Within PBE, MnP-type NiGe is found to have an atomic volume of 13.7 Å3/atom. As measured, it has a volume of 13.40 Å³/atom (diffraction).
Within LDA, Ca2HgH6 (calcium mercury hydride) [I4/mmm] is found to have a theoretical bandgap of 0.00 eV.
Within PET-OMAD-S (machine-learned potential), TaCuS2 (tantalum copper sulfide) [P63mc] (under biaxial strain of -3% in the (0001) plane) is found to have an atomic volume of 15.3 Å3/atom.
Within LDA, GaAl3N4 (gallium aluminum nitride) [Cm] is found to have an atomic volume of 10.4 Å3/atom.
W2S3Se [Pmm2] (-1% uniaxial strain parallel to [001]) was studied in GFN1-xTB (tight binding), where its atomic volume equals 17.3 Å3/atom.
RuPtNi2Ge4 [Pm] was studied in PW91, where its electronic density of states near the Fermi level (within about 0.2 eV) equals 0.311 states/eV per atom.
Mo4AlSe8 (molybdenum aluminum selenide) [F-43m] was studied in PBEsol, where its magnetic moment per atom equals 0.07 Bohr magnetons per atom.
Within PBE, Ga4AsP3 [P-43m] (+1.2% uniaxial strain parallel to [110]) is found to have a theoretical minimum direct band gap of 1.072 eV.
HfTiO4 (hafnium titanium oxide) [P21212] (under biaxial strain of -2% in the (001) plane) was studied in PET-OMat-S (machine-learned potential), where its atomic volume equals 11.2 Å3/atom.
Within PBE, TiMo2CrB4 (titanium molybdenum chromium boride) [Amm2] is found to have an electronic density of states near the Fermi level (within about 0.2 eV) of 0.537 states/eV per atom, a spin polarisation of the electronic states near the Fermi level of 7.24 % and a highest spin magnetic moment among all atomic sites of 0.387 μ_B.
In2AlSb3 (indium aluminum antimonide) [I-4m2] (+1% (001) biaxial strain, out-of-plane dimension fixed) was studied in PBEsol (remark: without LO-TO splitting), where its ω_max(Γ) equals 297 cm^-1.
AgCl (silver chloride) [P63/mmc] was studied in r2SCAN, where its crystal density equals 4.703 g/cm3, its mean nearest-neighbour distance equals 2.612 Å, its lattice parameter a equals 4.523 Å, its c equals 5.711 Å and its min. NN distance for Ag equals 2.612 Å. Measurements on AgCl (cerargyrite, Fm-3m) find a density of 5.56 g/cm³ (given as specific gravity).
open-framework Si (Si24) [Cmcm] was studied in CHGNet 0.3.0 (machine-learned potential), where its lowest ω_opt(Γ) (< 0 if imaginary) equals 44.00 cm^-1.
Within PBEsol, AlIn3P2As2 [Cm] is found to have a me* of 0.05 m0.
Within LDA, rutile GeO2 [P42/mnm] is found to have a theoretical bandgap of 1.32 eV. Measurements on it find a band gap of 4.68 eV (rutile, 10 K, optical absorption).
Within PBEsol, TiGeO4 [F-43m] (remark: without LO-TO splitting) is found to have an ω_max(Γ) of 1034 cm^-1.
Al2PAs [R3m] (-1.5% uniaxial strain parallel to [0001]) was studied in PET-OMAD-S (machine-learned potential), where its E_strained − E_unstrained equals 1.828 meV/atom and its uniaxial stress σ (positive in tension) equals -1.823 GPa.
Within PW91, ZnMn2Se4 [Fd-3m] (+1% uniaxial strain along [001]) is found to have a magnetic moment per atom of 1.13 Bohr magnetons per atom.
Within GLLB-SC, HfSi2N4 [Pm] is found to have a theoretical bandgap of 4.48 eV.
Within PBEsol, P2S5 [Fdd2] is found to have a me* of 0.62 m0.
Within LDA, Sc3AlN4 (scandium aluminum nitride) [P-43m] is found to have a mean high-frequency relative permittivity of 6.354, a directionally averaged long-wavelength refractive index of 2.521 and an optical anisotropy Δn (ne − no) of 0.000.
Within PBEsol, layered perovskite Ti3La2Na2O10 is found to have a me* of 0.58 m0.
Within MEAM (force field), MnFe2Co2 [Fmmm] (remark: doubtful: it relaxed to a cell whose proportions differ from the given one's by over 8%) is found to have a lowest ω_opt(Γ) (< 0 if imaginary) of 64.07 cm^-1.
ZrHfN2 (zirconium hafnium nitride) [P4/mmm] was studied in LDA, where its electronic density of states near the Fermi level (within about 0.2 eV) equals 0.300 states/eV per atom and its mean magnitude of the group velocity on the Fermi surface equals 10.33 10⁵ m/s.
Within PBE, Mg5Co9P7 [P-6] (-2% uniaxial strain along [0001]) (remark: doubtful: the cell isn't fully relaxed) is found to have an electronic density of states near the Fermi level (within about 0.4 eV) of 0.673 states/eV per atom, an E_strained − E_unstrained of 2.596 meV/atom and a uniaxial stress σ (positive in tension) of -3.055 GPa.
In6P2As3Sb [P3m1] (under biaxial strain of +1% in the (0001) plane) was studied in PBEsol, where its electronic density of states near the Fermi level (within about 0.4 eV) equals 0.462 states/eV per atom, its E_strained − E_unstrained equals 1.629 meV/atom and its average in-plane stress (tensile positive) equals 1.004 GPa.
Within r2SCAN, PbSi7 (lead silicide) [Pm] (keeping the GeSi7 lattice) is found to have a theoretical bandgap of 0.00 eV.
Within rev-vdW-DF2, SnMoSe4 (tin molybdenum selenide) [P-6m2] (under biaxial strain of +2.25% in the (0001) plane) is found to have an atomic volume of 23.5 Å3/atom.
Within LDA, β-HgS is found to have a polycrystalline longitudinal elastic wave velocity vl of 3.297 km/s, a polycrystalline transverse sound velocity of 1.335 km/s and an elastic Debye temperature θD of 153.6 K. Experiment gives HgS (cinnabar, P3121) a longitudinal speed of sound of 2.4 km/s and a transverse speed of sound of 1.27 km/s. Experiment gives HgS (phase not stated) a Debye temperature of 152 K (calorimetric, extrapolated to 0 K).
Ba3Ti3O8 [C2/m] (-2% uniaxial strain along [100]) was studied in PET-OMat-S (machine-learned potential), where its atomic volume equals 14.2 Å3/atom.
GdYV2O8 (gadolinium yttrium vanadium oxide) [I-4m2] was studied in PBE, where its atomic volume equals 13.8 Å3/atom.
Within PBEsol, CeYCo6B4 [P6/mmm] (remark: without LO-TO splitting) is found to have an ω_max(Γ) of 665 cm^-1.